crystal & symmetry & system & expt. & functional & result \\
\hline
rhombohedral SbScSeTe$_2$ & R$\bar{3}$m & - & - & r²SCAN+D3(BJ) & density of states within about 0.2 eV of the Fermi level 0.128 states/eV per atom \\
hexagonal Al$_2$Cu$_3$Nb & P6$_3$/mmc & - & - & HSE & volume 14 Å³ per atom \\
tetragonal AlCoMnRh & P4$_2$/mmc & - & - & PBEsol+DMFT & largest lasting moment of a d shell in the paramagnet 3.521 μB; largest instantaneous moment of a d shell 3.692 μB \\
B2 PdCu & Pm-3m & - & volume 13.34 Å³/atom (diffraction) & GGA-PBEsol & volume 13 Å³ per atom \\
cubic zirconium & Fm$\bar{3}$m & - & Zr (Im-3m): volume 23.72 Å³/atom (diffraction) & HSE & volume 23 Å³ per atom \\
tetragonal Al$_4$GaN$_5$ & I4/m & -4.5% uniaxial strain parallel to [100] & - & GGA-PBEsol & hole mass (harmonic mean over directions) 0.584 m_e; energy relative to the unstrained cell 24.27 meV/atom; uniaxial stress, positive in tension -21.41 GPa \\
LaYO3 & R-3 & R-3 order with 61% unlike pairs & - & GGA-PBEsol & volume 16 Å³ per atom \\
monoclinic As$_2$Sb$_2$Te$_3$ & Pm & external pressure of 1.5 GPa & - & r²SCAN+D3(BJ) & volume 28 Å³ per atom \\